First-principles data

La2PtAl3 in R-3m, at p = 1 GPa / HSE06 / lowest zone-centre optic mode frequency (negative when imaginary) 83.54 1/cm
LaCoPoO6 in P312, +3% biaxial strain in the (0001) plane / r²SCAN / lowest zone-centre optic mode frequency (negative when imaginary) 113.1 1/cm / mean electronic dielectric constant ε_∞ 6.397 / long-wavelength index of refraction (isotropic average) 2.529
PdCo8 in I4/mmm, +2% biaxial strain in the (001) plane / PBEsol+DMFT / largest long-lived d-shell local moment in the paramagnetic state 1.065 μB / largest instantaneous d-shell moment m_inst 1.710 μB / mass enhancement m*/m 2.908
TiRhAl2 in P-6m2 / r²SCAN (remark: without LO-TO splitting) / highest optical phonon frequency at Γ 351 1/cm
alpha-cristobalite SiO2 in P41212 / AM05 / average volume per atom 15.5 Å^3/atom [expt.: volume 14.40 Å³/atom (338 K, diffraction)]
BaCaPd2O6 in Amm2 / r²SCAN+D3(BJ) (remark: doubtful) / harmonic average of the effective mass of holes over crystal directions 2.903 m_e
Ca2La4CoNi3 in Cm, +2% biaxial strain parallel to (001) / HSE12s / average volume per atom 27.3 Å^3/atom
GaAl2As2Sb in I-4m2 / PBEsol / elastic stiffness constant C13 47.11 GPa / elastic stiffness constant C33 97.68 GPa / elastic stiffness constant C44 44.91 GPa / Voigt-Reuss-Hill Poisson ratio ν_VRH 0.263 / Vickers hardness H_V from an empirical formula 5.411 GPa / polycrystalline longitudinal sound velocity 5.027 km/s
ScIn in P4/mmm / WC / near-Fermi-level density of states (DOS, window half-width ≈ 0.4 eV) 0.888 states/eV per atom
HfTaV2Ge2 in P4mm / PET-OMAD-S (machine-learned potential) / lowest zone-centre optic mode frequency (negative when imaginary) 86.27 1/cm
Al3AsSb2 in I-4m2 / TASK / harmonic average of the effective mass of holes over crystal directions 0.254 m_e
ordered Ba0.8Ca0.2Te in I4/mmm / r²SCAN+D4 / mean electronic dielectric constant ε_∞ 5.431 / long-wavelength index of refraction (isotropic average) 2.330
SnHgSeTe in P-6m2 / rVV10 / average volume per atom 37.3 Å^3/atom
Nb8Ag3Pd in C2/m / PBEsol / bulk modulus 174 GPa
Pb4CdTeSe4 in I4/m / BEEF-vdW / calculated bandgap 0.49 eV
Cs2Au2HfSe3S in P1 / HSE06 / calculated bandgap 1.88 eV
YFe2Zn in R3m / PBEsol / polycrystalline longitudinal sound velocity 5.029 km/s / S-wave velocity of the polycrystalline material 2.707 km/s / Debye temperature derived from elastic moduli 353.4 K
MgLa2N2 in Fmmm / PBEsol / near-Fermi-level density of states (DOS, window half-width ≈ 0.4 eV) 0.376 states/eV per atom
Ti4IrAu in P4/mmm / HSE06 / average volume per atom 16.1 Å^3/atom
CdSbCl in P21/m / rVV10 / calculated minimum direct band gap 0.781 eV
Ti2Co in I4/mcm, fixed Zr2Co cell / PBEsol / lowest zone-centre optic mode frequency (negative when imaginary) -66.82 1/cm
Ti3Co2Cu in P4/mmm / PBEsol / calculated bandgap 0.00 eV
Ba2SiS4 in P21/m / r²SCAN / a-axis length 6.679 Å / unit-cell edge length b 6.777 Å / unit cell dimension c 8.933 Å / mass density 3.740 g/cm^3 / avg. NN distance r_NN 2.417 Å / β (conventional cell) 108.8 deg [expt.: Ba2SiS4 (orthorhombic, Pnma): density 3.88 g/cm³ (direct density measurement)]
Sb2S2Se in R-3m, at p = 3 GPa / LDA / average volume per atom 22.4 Å^3/atom